Calculated properties

Task: estimate the r2SCAN+D3(BJ) result for AlB6N7 (Fmm2) (pressurized to 1 GPa).
Answer: mean atomic volume 9.1 A^3/atom

Task: estimate the PBEsol result for Y2ScGaAlN5 (Cm) (+0.75% uniaxial deformation along [100]).
Answer: energy relative to the unstrained structure 0.501 meV/atom and uniaxial stress (+ tensile, − compressive) 1.995 GPa

Q: What does r2SCAN give for spinel CdCr2S4 (Fd-3m) (-1% biaxial strain in the (001) plane)?
A: The lowest zone-centre optic mode frequency (negative when imaginary) is 95.69 cm⁻¹.

Task: estimate the PBEsol result for vacancy-ordered double perovskite Cs2SnCl6 (Fm-3m) (+1.6% uniaxial strain along [001]).
Answer: mean atomic volume 31.0 A^3/atom
Measurements on unstrained Cs2SnCl6 (Fm-3m) find a volume of 30.97 Å³/atom (diffraction).

Task: estimate the PBE result for LaYAl2O6 (Imm2).
Answer: theoretical band gap 4.18 eV

Task: estimate the PBEsol result for IrNi5Cu2Al8 (Cmmm) (+1.2% uniaxial deformation along [100]).
Answer: DOS within ~0.4 eV of EF 0.360 states/eV per atom, energy relative to the unstrained structure 0.320 meV/atom and uniaxial stress (+ tensile, − compressive) 0.565 GPa

Task: estimate the HSE06@PBE result for ordered Sn0.25Si0.75O2 (R3m).
Answer: theoretical minimum direct energy gap 5.160 eV

Q: What does PBEsol give for TaW2MoN4 (P-3m1) (-1.6% biaxial strain parallel to (0001))?
A: The mean atomic volume is 9.9 A^3/atom.

Q: What does PBE give for InScN2 (P3m1)?
A: The theoretical minimum direct energy gap is 1.400 eV.

Task: estimate the PET-MAD-S 1.6 (machine-learned potential) result for HfTa4C5 (C2/m).
Answer: ΔEf -0.82 eV atom⁻¹

Q: What does rSCAN give for KCr3O8 (C2/m) (+2% uniaxial deformation along [001])?
A: The net magnetization is 0.25 μB/atom.

Q: What does mBJ give for zinc-blende MgSe (F-43m)?
A: The theoretical band gap is 4.20 eV.
When MgSe (F-43m) is measured, the band gap is 4.05 eV (zinc blende, 300 K).

Q: What does PET-OMat-S (machine-learned potential) give for ordered HgS0.5Se0.5 (R-3m) (remark: without LO-TO splitting)?
A: The highest optical phonon frequency at Γ is 161 cm⁻¹.

Q: What does PBE give for Ti2MnOs (Fm-3m) (at 4.5 GPa)?
A: The lowest zone-centre optic mode frequency (negative when imaginary) is 206.8 cm⁻¹.

Task: estimate the HSE06@PBE result for Y3In4AlN8 (C222) (+3% uniaxial deformation along [100]).
Answer: theoretical band gap 1.83 eV

Q: What does PBE give for TiNbAl6 (C2/m) (remark: doubtful: it includes the strain energy of another functional's geometry)?
A: The ΔEf is -0.40 eV atom⁻¹.

Task: estimate the PBE result for Rb7VPAs3 (Pmn21).
Answer: a-axis lattice constant 10.55 Å, b-axis lattice constant 9.615 Å and lattice constant c 8.643 Å

Task: estimate the PBE result for In3PSb2 (I4/mmm).
Answer: ΔEf 0.06 eV atom⁻¹

Q: What does PBEsol give for BaSrHf2O6 (Cmmm) (+0.75% uniaxial deformation along [100])?
A: The mean atomic volume is 14.1 A^3/atom.

Task: estimate the PBE+D3(BJ) result for SnGe2SiO8 (C2/m) (-0.5% uniaxial deformation along [001]).
Answer: electron band mass 0.25 m0

Task: estimate the PBE result for TaW3N4 (P-3m1).
Answer: mean atomic volume 10.4 A^3/atom

Q: What does LDA give for Pb2HfTiO6 (P4/mmm)?
A: The ρ_calc is 9.629 g/cc, the nearest-neighbor distance averaged over all atoms is 2.121 Å, the a-axis lattice constant is 4.004 Å, the lattice constant c is 7.924 Å and the average distance from the Ti site to its 6 nearest neighbors is 1.967 Å.

Task: estimate the r2SCAN result for LaTaP2Cl2 (R-3m) (pressurized to 6 GPa).
Answer: mean atomic volume 21.4 A^3/atom

Task: estimate the PBE result for Mg6MnO8 (Fm-3m).
Answer: ρ_calc 3.610 g/cc, nearest-neighbor distance averaged over all atoms 2.029 Å, a-axis lattice constant 8.457 Å and average distance from the Mg site to its 6 nearest neighbors 2.120 Å
When Mg6MnO8 (Fm-3m) is measured, a = 8.381 Å (ordered defect rock salt, cubic).

Q: What does r2SCAN give for rock-salt LiCl (Fm-3m) (+1% uniaxial strain along [111])?
A: The energy relative to the unstrained structure is 0.123 meV/atom and the uniaxial stress (+ tensile, − compressive) is 0.645 GPa.

Task: estimate the rev-vdW-DF2 result for Cd2In2O5 (P-3m1) (pressurized to 4 GPa).
Answer: a-axis lattice constant 3.331 Å, lattice constant c 12.10 Å, ρ_calc 7.635 g/cc, nearest-neighbor distance averaged over all atoms 2.232 Å and average distance from the In site to its 3 nearest neighbors 2.080 Å

Q: What does PET-OMat-S (machine-learned potential) give for Fe9Pt2Ge (Cmmm) (-1.5% uniaxial deformation along [100])?
A: The energy relative to the unstrained structure is 0.788 meV/atom and the uniaxial stress (+ tensile, − compressive) is -1.433 GPa.

Q: What does rVV10 give for NbWSe4 (P-6m2) (-1.5% uniaxial deformation along [1-100])?
A: The DOS within ~0.2 eV of EF is 0.487 states/eV per atom, the energy relative to the unstrained structure is 2.200 meV/atom and the uniaxial stress (+ tensile, − compressive) is -2.090 GPa.

Q: What does PBEsol give for CrSi2-type TaGe2 (+0.5% uniaxial deformation along [0001])?
A: The DOS within ~0.2 eV of EF is 0.373 states/eV per atom, the energy relative to the unstrained structure is 0.477 meV/atom and the uniaxial stress (+ tensile, − compressive) is 2.002 GPa.

Q: What does PBE give for ScInGa2O6 (R3) (-0.75% biaxial strain parallel to (0001))?
A: The a-axis lattice constant is 5.214 Å, the lattice constant c is 14.31 Å, the ρ_calc is 5.846 g/cc, the nearest-neighbor distance averaged over all atoms is 1.993 Å, the shortest Sc–X distance (X in the first shell) is 2.059 Å and the longest Sc bond length in the first coordination shell is 2.220 Å.

Q: What does LDA give for MoN (P63/mmc) (+2% equibiaxial strain in (0001), other strain components zero)?
A: The DOS within ~0.2 eV of EF is 0.397 states/eV per atom, the energy relative to the unstrained structure is 20.70 meV/atom and the average of the two in-plane principal stresses (tension taken as positive) is 16.39 GPa.

Q: What does PBE give for Zn2PI (P-6m2) (remark: doubtful: it includes the strain energy of another functional's geometry)?
A: The ΔEf is -0.08 eV atom⁻¹.